{"formula": "ScGa₂AlN₄", "sg": "P4̄2m, no. 111", "case": "(100)-plane biaxial strain: -2.4%", "xc": "HSE", "calculated band gap [eV]": 3.91}
{"formula": "beryllium", "sg": "P6₃/mmc, no. 194", "xc": "SCAN", "calculated band gap [eV]": 0.00, "expt.": "band gap 0 eV (a metal, no gap)"}
{"formula": "L12 Ni₃Sn", "sg": "Pm3̄m, no. 221", "xc": "HSE12", "calculated band gap [eV]": 0.00, "expt.": "Ni3Sn (P63/mmc): band gap 0 eV (metallic, no gap)"}
{"formula": "Ag2MgGeSe2Te2", "sg": "C2", "case": "on the lattice of Ag2CdGeSe2Te2", "xc": "r2SCAN+SOC", "calculated band gap [eV]": 0.36}
{"formula": "VCrB₂", "sg": "Amm2, no. 38", "case": "under 2.5 GPa", "xc": "HSE12s", "calculated band gap [eV]": 0.00}
{"formula": "lutetium orthovanadate", "sg": "Cmcm, no. 63", "xc": "DD-r2SCANH", "calculated band gap [eV]": 6.02, "expt.": "LuVO4 (I41/amd): band gap 3.8 eV (single crystal)"}
{"formula": "LiLuSiCO₆", "sg": "R3, no. 146", "xc": "WC", "calculated band gap [eV]": 3.84}
{"formula": "TiNb₂CN₂", "sg": "P3̄m1, no. 164", "xc": "HSE", "calculated band gap [eV]": 0.00}
{"formula": "CsIrS₂", "sg": "P3̄m1, no. 164", "xc": "r²SCAN", "calculated band gap [eV]": 1.49}
{"formula": "SrAg₂Te₂", "sg": "P3̄m1, no. 164", "xc": "r²SCAN", "calculated band gap [eV]": 1.39}
{"formula": "TaO", "sg": "Fm-3m", "case": "on the lattice of TaC", "xc": "r2SCAN-L", "calculated band gap [eV]": 0.00}
{"formula": "BaYPt2", "sg": "Amm2", "xc": "r²SCAN", "calculated band gap [eV]": 0.00}
{"formula": "ScIr₂Ga", "sg": "Fm3̄m, no. 225", "case": "(110)-plane biaxial strain: -1%", "xc": "HSE", "calculated band gap [eV]": 0.00}
{"formula": "Li2TlP", "sg": "Fm-3m", "xc": "r²SCAN", "remark": "doubtful: the gap is so narrow that the bands may be crossed or inverted", "calculated band gap [eV]": 0.11}
{"formula": "LaPdGe₂Si", "sg": "I4mm, no. 107", "xc": "HSE", "calculated band gap [eV]": 0.00}
{"formula": "ZnCdTi₄O₁₀", "sg": "Amm2, no. 38", "xc": "HSE", "calculated band gap [eV]": 4.79}
{"formula": "ScCa2BiO6", "sg": "R3", "case": "+3.38% shear strain between [0001] and [11-20]", "xc": "M06-SX", "calculated band gap [eV]": 4.38}
{"formula": "Al₄TeSeS₂", "sg": "R3m, no. 160", "case": "under 4 GPa", "xc": "GW (G0W0 from r2SCAN)", "calculated band gap [eV]": 1.22}
{"formula": "YScO₂", "sg": "R3̄m, no. 166", "xc": "PBEsol+SOC", "calculated band gap [eV]": 0.00}
{"formula": "Ga₃Al₂P₂Sb₃", "sg": "R3m, no. 160", "case": "+1% biaxial strain parallel to (0001), zero out-of-plane strain", "xc": "mTASK", "calculated band gap [eV]": 1.46}
{"formula": "Pd₉AlSn₂", "sg": "P3̄m1, no. 164", "xc": "DFT-LDA", "calculated band gap [eV]": 0.00}
{"formula": "In₂Ga₃N₅", "sg": "Imm2, no. 44", "xc": "r²SCAN", "calculated band gap [eV]": 0.81, "expt.": "In2Ga3N5 (alloy, P63mc): band gap 2.05 eV (film, optical transmission)"}
{"formula": "Ta2WVC4", "sg": "Cmmm", "xc": "GGA-PBEsol", "calculated band gap [eV]": 0.00}
{"formula": "YSc₂InN₄", "sg": "Pmmm, no. 47", "case": "(010)-plane biaxial strain: +0.75%", "xc": "sX-LDA", "calculated band gap [eV]": 1.46}
{"formula": "HfZrSnS₆", "sg": "Cm, no. 8", "xc": "HSEsol+SOC", "calculated band gap [eV]": 1.38}
{"formula": "Y₂SiTe", "sg": "C2/m, no. 12", "xc": "r²SCAN", "calculated band gap [eV]": 0.00}
{"formula": "Mo2SnS6", "sg": "P-3m1", "xc": "GGA-PBEsol", "calculated band gap [eV]": 0.00}
{"formula": "SrNi₂Si₂N", "sg": "Fmmm, no. 69", "xc": "HSE", "calculated band gap [eV]": 0.00}
{"formula": "BaSr₃SbBr₅", "sg": "Imm2, no. 44", "case": "(010)-plane biaxial strain: -0.8%", "xc": "r²SCAN", "calculated band gap [eV]": 1.70}
{"formula": "Cd₄SnSe₅", "sg": "I4/mmm, no. 139", "case": "uniaxially strained by +1% along [110]", "xc": "HSE", "calculated band gap [eV]": 0.00}
{"formula": "Al₄HfTiO₁₀", "sg": "Amm2, no. 38", "xc": "HSE", "calculated band gap [eV]": 4.99}
{"formula": "ScIrRhSi₂", "sg": "I4̄m2, no. 119", "xc": "r²SCAN", "calculated band gap [eV]": 0.00}